DFT results

zinc blende AlN with Be on 8.33% of the cation sites and Sn on 8.33% of the cation sites, stress-free, one quasi-random Al40Be4Sn4N48 cell by r2SCAN+rVV10 (remark: not checked against measurements) -> lattice constant a 4.383 Å
Li-Al co-doped h-BN-like ZnO (25% Li, 25% Al of cation sites), constrained to be planar, zero pressure, one Zn24Li12Al12O48 SQS by r2SCAN (remark: not checked against measurements) -> lattice constant a 3.388 Å, lattice constant c 4.209 Å
cation-deficient rocksalt ZnO with 8.33% In and 4.17% compensating vacancies on the cation sublattice, zero pressure, one Zn42In4O48 SQS by LDA (remark: not checked against measurements) -> lattice constant a 4.249 Å
SrZrO3 (perovskite, 8 f.u.) with Zr-for-Sr substitution (×1) and Sr vacancy (×1), lowest-total-energy arrangement found, relaxed lattice and positions, Pmm2, c ≥ b ≥ a in pseudocubic axes by PBEsol (remark: not checked against measurements) -> lattice constant a 4.025 Å, lattice constant b 4.066 Å, lattice constant c 4.093 Å, volume per formula unit 66.98 Å³, mean bond angle at the anions that join octahedra 152.3 degrees
Mn-doped wurtzite ZnO with Mn on 25% of cation sites, zero pressure, one Zn36Mn12O48 SQS by PBEsol (remark: not checked against measurements; an electronic state is unsure) -> lattice constant a 3.255 Å, lattice constant c 5.258 Å
layered hexagonal phase of Al0.75Sc0.25N with silicon on 6.25% of the cation sites and a compensating cation-vacancy concentration of 2.08% of those sites, constrained to stay flat, pinned to the wurtzite polymorph's (0001) surface mesh, biaxial in-plane strain of +2%, cation disorder from a single Al32Sc12Si3N48 SQS by r2SCAN+rVV10 (remark: not checked against measurements) -> lattice constant a 3.277 Å, lattice constant c 4.392 Å
rutile-structured TiO2 with Ti-site co-substitution of 1 Er and 1 Ta per 16-f.u. supercell, lowest-energy configuration found, relaxed to zero stress, space group Cm, parent rutile axes with a ≤ b by PBEsol (remark: not checked against measurements; the rutile cell can't hold a distortion that may lower it) -> lattice constant a 4.630 Å, lattice constant b 4.630 Å, lattice constant c 2.984 Å, volume per formula unit 31.99 Å³, largest deviation of a cell angle from 90° 0.4 degrees
polar orthorhombic (Pca21) ZrO2 with Nd on 6.25% of the cation sites and compensating vacancies on 1.56% of the O sites, (111) epitaxial film, +2% biaxial strain, alloy modeled by one Zr30Nd2O63 SQS by r2SCAN+rVV10 (remark: not checked against measurements) -> lattice constant a 5.335 Å, lattice constant b 5.126 Å, lattice constant c 5.153 Å
anion-site S-doped (8.33%) layered hexagonal ZnO, constrained flat, Zn48O44S4 supercell, zero stress by r2SCAN+rVV10 (remark: not checked against measurements) -> lattice constant a 3.445 Å, lattice constant c 4.598 Å
Mg+Ge co-substituted AlN in the zinc blende structure (cation site fractions: Mg 12.5%, Ge 12.5%), zero pressure, one Al36Mg6Ge6N48 SQS by r2SCAN+rVV10 (remark: not checked against measurements) -> lattice constant a 4.410 Å
(B, Li)-codoped rock-salt MgO (1 B and 1 Li replacing Mg, 16 formula units), most stable configuration found, fully relaxed, monoclinic Cm, pseudocubic a ≤ b ≤ c by r2SCAN+rVV10 (remark: not checked against measurements) -> lattice constant a 4.177 Å, lattice constant b 4.177 Å, lattice constant c 4.205 Å, volume per formula unit 18.34 Å³, largest deviation of a cell angle from 90° 0.7 degrees
Sr+Ti co-substituted AlN in the zinc blende structure (cation site fractions: Sr 8.33%, Ti 8.33%), zero pressure, one Al40Sr4Ti4N48 SQS by r2SCAN (remark: not checked against measurements) -> lattice constant a 4.479 Å
sphalerite-type Al0.67Sc0.33N with 2.08% Si occupancy of the cation sites and 2.08% C occupancy of the anion sites, zero pressure, one Al31Sc16SiCN47 SQS by r2SCAN (remark: not checked against measurements) -> lattice constant a 4.537 Å
perovskite (BaZrO3)_8 cell with 1 O missing and Al occupying 2 of the Zr positions, energetically lowest arrangement found, zero-stress geometry, Amm2, pseudocubic a ≤ b ≤ c (a shortest, c longest) by LDA (remark: not checked against measurements) -> lattice constant a 4.061 Å, lattice constant b 4.061 Å, lattice constant c 4.130 Å, volume per formula unit 68.12 Å³, mean bond angle at the anions that join octahedra 169.0 degrees, largest deviation of a cell angle from 90° 0.1 degrees
zincblende GaN with 4.17% Dy cation substitution, zero pressure, one Ga46Dy2N48 SQS by PBEsol (remark: not checked against measurements) -> lattice constant a 4.529 Å
rock salt GaN with Li on 12.5% of the cation sites and Ta on 12.5% of the cation sites, stress-free, one quasi-random Ga36Li6Ta6N48 cell by r2SCAN (remark: not checked against measurements) -> lattice constant a 4.264 Å
layered hexagonal (held flat) Al0.75Sc0.25N with P on 2.08% of the anion sites, stress-free, one quasi-random Al36Sc12PN47 cell by r2SCAN (remark: not checked against measurements) -> lattice constant a 3.406 Å, lattice constant c 4.311 Å
rutile TiO2 with 2 Al for Ti and 1 O vacancy in 8 formula units, lowest arrangement found, (110) film strained 50% of the way to the lattice of RuO2, space group Cm, the ideal rutile cell's axes a ≤ b by LDA (remark: not checked against measurements; the film keeps a shear from its dopants' order) -> lattice constant a 4.467 Å, lattice constant b 4.467 Å, lattice constant c 3.003 Å
layered hexagonal (held flat) Zn0.67Mg0.33O with uncompensated vacancies on 4.17% of the O sites, zero pressure, one Zn32Mg16O46 SQS by r2SCAN+rVV10 (remark: not checked against measurements) -> lattice constant a 3.416 Å, lattice constant c 4.341 Å
(110) SrTiO3/CaTiO3 perovskite SL, 1 and 3 cation planes in turn, stress-free, space group Pcc2, pseudocubic axes a ≤ b by r2SCAN+rVV10 (remark: not checked against measurements) -> lattice constant a 3.825 Å, lattice constant b 3.825 Å, lattice constant c 3.874 Å, volume per formula unit 56.69 Å³, mean bond angle at the anions that join octahedra 157.6 degrees, largest deviation of a cell angle from 90° 0.1 degrees
perovskite-phase BaZrO3 with C occupying 1 of the Zr sites in 8 formula units, R3m phase, no external stress, a ≤ b ≤ c in pseudocubic notation by r2SCAN+rVV10 (remark: not checked against measurements; its symmetry isn't settled) -> lattice constant a 4.192 Å, lattice constant b 4.192 Å, lattice constant c 4.192 Å, volume per formula unit 73.68 Å³, mean bond angle at the anions that join octahedra 170.7 degrees, largest deviation of a cell angle from 90° 0.6 degrees
layered hexagonal phase of GaN with an iron cation fraction of 4.17%, constrained to stay flat, zero pressure, one Ga46Fe2N48 SQS by PBEsol (remark: not checked against measurements) -> lattice constant a 3.310 Å, lattice constant c 4.716 Å
Si2N2O (disilicon dinitride oxide) (#36), sinoite prototype, c<b<a axis convention by RPBE -> lattice constant a 9.003 Å, lattice constant b 5.574 Å, lattice constant c 4.921 Å [measured: a = 8.871, b = 5.491, c = 4.85 Å (diffraction, on the paper's own axes)]
Li-In co-doped h-BN-like ZnO (25% Li, 25% In of cation sites), constrained to be planar, zero pressure, one Zn24Li12In12O48 SQS by PBEsol (remark: not checked against measurements) -> lattice constant a 3.498 Å, lattice constant c 4.481 Å
Be-Si co-doped h-BN-like GaN (16.7% Be, 16.7% Si of cation sites), constrained to be planar, zero pressure, one Ga32Be8Si8N48 SQS by LDA (remark: not checked against measurements) -> lattice constant a 3.171 Å, lattice constant c 4.618 Å
wurtzite GaN with Li on 4.17% of the cation sites and Ta on 4.17% of the cation sites, stress-free, one quasi-random Ga44Li2Ta2N48 cell by PBEsol (remark: not checked against measurements) -> lattice constant a 3.198 Å, lattice constant c 5.189 Å
Zn/O co-substituted B1-Al0.67Sc0.33N (Zn on 8.33% of cation sites, O on 8.33% of anion sites), zero pressure, one Al28Sc16Zn4N44O4 SQS by r2SCAN (remark: not checked against measurements) -> lattice constant a 4.242 Å
Cd-doped wurtzite ZnO with Cd on 8.33% of cation sites, (0001) epitaxial film, -1% biaxial strain, alloy modeled by one Zn44Cd4O48 SQS by LDA (remark: not checked against measurements) -> lattice constant a 3.185 Å, lattice constant c 5.246 Å
(Mg, Ge)-codoped AlN in the rocksalt structure (25% and 25% of cation sites, respectively), zero pressure, one Al24Mg12Ge12N48 SQS by PBEsol (remark: not checked against measurements) -> lattice constant a 4.143 Å
polar orthorhombic HfO2 (space group Pca2_1) with 12.5% of the cations replaced by Y and 6.25% by Mo, zero pressure, one Hf26Y4Mo2O64 SQS by LDA (remark: not checked against measurements) -> lattice constant a 5.215 Å, lattice constant b 5.010 Å, lattice constant c 5.028 Å
B-Lu co-doped h-BN-like AlN (4.17% B, 4.17% Lu of cation sites), constrained to be planar, zero pressure, one Al44B2Lu2N48 SQS by LDA (remark: not checked against measurements) -> lattice constant a 3.264 Å, lattice constant c 4.187 Å
a (111) superlattice of perovskite CaTiO3 and CaHfO3, 1 and 1 cation planes in turn, stress-free, space group P21/c, pseudocubic axes a ≤ b ≤ c by LDA (remark: not checked against measurements) -> lattice constant a 3.845 Å, lattice constant b 3.860 Å, lattice constant c 3.860 Å, volume per formula unit 57.26 Å³, mean bond angle at the anions that join octahedra 148.6 degrees, largest deviation of a cell angle from 90° 1.7 degrees